DFT results

HfMoN2 (P-6m2), (11-20) surface, 10.8 Å film by PBEsol -> near-Fermi-level density of states (DOS, window half-width ≈ 0.2 eV) 0.596 states/eV per atom
In (indium metal) (Im3̄m, No. 229), (110) slab, slab thickness = 8.1 Å by LDA -> γ_surf 0.4 J/m²; vs experiment: In (phase not stated): mean surface energy 0.674 J/m² (high temperature, printed temperature unit doubtful)
GeSi3O8 (Cmmm), Al substituting for Si (site 1 of 2), 1 in 6 by PBE -> a-axis lattice constant 6.104 Å, lattice parameter b 6.098 Å, c 5.544 Å, mean dopant–neighbour distance over the 6 closest atoms 1.886 Å, relative change in volume per atom 1.774 %
Mn₂Pd₃Ni₃ (P4̄m2, No. 115), Cu-for-Mn substitution (CuMn) (next to 4 Ni and 8 Pd), substitution level 1/8 by PBE -> near-Fermi-level density of states (DOS, window half-width ≈ 0.4 eV) 0.985 states/eV per atom, spin polarization near E_F -20.95 %, M_tot per cell 36.28 Bohr magnetons, largest single-site spin moment (m_max) 3.757 Bohr magnetons
zinc-blende ZnSe (110) surface (F4̄3m, No. 216), slab thickness = 11.9 Å by PBE (remark: doubtful: it includes the strain energy of another functional's geometry) -> γ_surf 0.3 J/m²; vs experiment: surface energy 0.6 J/m² ((110) face, fracture energy, fracture experiments)
TiNiGeSi (Pmn21), (100) surface, 7.7 Å film by r²SCAN -> γ_surf 1.2 J/m²
ordered Hf₀.₅Zr₀.₅O₂ (010) surface (Pc, No. 7), slab thickness = 15.1 Å by HSE06@PBE -> ionization potential 8.2 eV
zinc-blende Si₀.₅Ge₀.₅ by PBE -> volume 22 Å³ per atom
ordered Sn₀.₅Si₀.₅, (100) surface slab, approximately 11 Å thick, with Al on the outermost Si sites by PBE -> mean NN distance 2.851 Å, thickness between the outermost atoms 9.052 Å, minimum distance d_min from a substitution site to any atom in the rest of the slab 2.844 Å
WCo (P-6m2), (11-20) surface, 5.4 Å film by PBE -> work function φ 4.3 eV
CoCuAl (F4̄3m, No. 216) by PBEsol -> near-Fermi-level density of states (DOS, window half-width ≈ 0.2 eV) 0.870 states/eV per atom, average Fermi velocity 2.897 10⁵ m/s, largest single-site spin moment (m_max) 0.000 Bohr magnetons, spin polarization near E_F -21.69 %
ordered Ba₀.₅Sr₀.₅O₂ (100) surface (Pmn2₁, No. 31), slab thickness = 5.1 Å by HSE06@PBE -> calculated E_g 3.9 eV
CsSbF₆ (caesium hexafluoroantimonate) (R3̄, No. 148), (112̄0) slab, slab thickness = 8.2 Å by PBE -> ionization potential 9.5 eV
ordered Sr₀.₅Ca₀.₅S₀.₅Te₀.₅ (R3m, No. 160) by PBE -> volume 30 Å³ per atom
tetragonal tungsten silicide (I4/mmm, No. 139), biaxially strained by -2.4% in the (001) plane by r2SCAN+rVV10 -> near-Fermi-level density of states (DOS, window half-width ≈ 0.4 eV) 0.113 states/eV per atom
ordered SnGe₀.₅Si₁.₅N₄ (Pm, No. 6), neutral missing N atom (VN) (site 8 of 8), calculated in a cell of 28 atoms by PBE -> average outward relaxation of the first-neighbor shell around the defect -0.013 Å, maximum host-atom displacement Δr_max 0.145 Å
WC-type NbN (P-6m2), (11-20) surface, 4.4 Å film by r²SCAN -> work function φ 3.8 eV; vs experiment: NbN (phase not stated): work function 3.92 eV
Cu₂As (P4/nmm, No. 129) by r²SCAN -> a-axis lattice constant 3.779 Å, c 5.881 Å, crystal density 7.990 g/cm3, mean NN distance 2.460 Å, shortest interatomic distance d_min 2.427 Å; vs experiment: a = 3.788, c = 5.942 Å
Li₂ZnGe₂O₆ (P2, No. 3) by RPBE -> reciprocal of the direction-averaged inverse hole effective mass 4.375 mₑ
ordered Hf₀.₅Zr₀.₅SeTe (C2/m, No. 12), ultrathin sheet, 1 monolayer by rev-vdW-DF2 -> work function φ 5.1 eV
B2 ScAg (Pm-3m), (110) surface, 14.4 Å film by PBEsol -> work function φ 3.7 eV
SiO2, (001) film, about 9 Å thick, with S for the outermost O by RPBE+D3 -> conduction band minimum below the vacuum level 3.8 eV
VW2Si6 (Fmmm) by WC -> near-Fermi-level density of states (DOS, window half-width ≈ 0.2 eV) 0.316 states/eV per atom
tetragonal KHF<sub>2</sub>, Rb replacing K, 1 in 8 by BLYP -> calculated largest energy gap near the Fermi level 7.236 eV, calculated HOMO-LUMO energy gap ΔE_HL 7.236 eV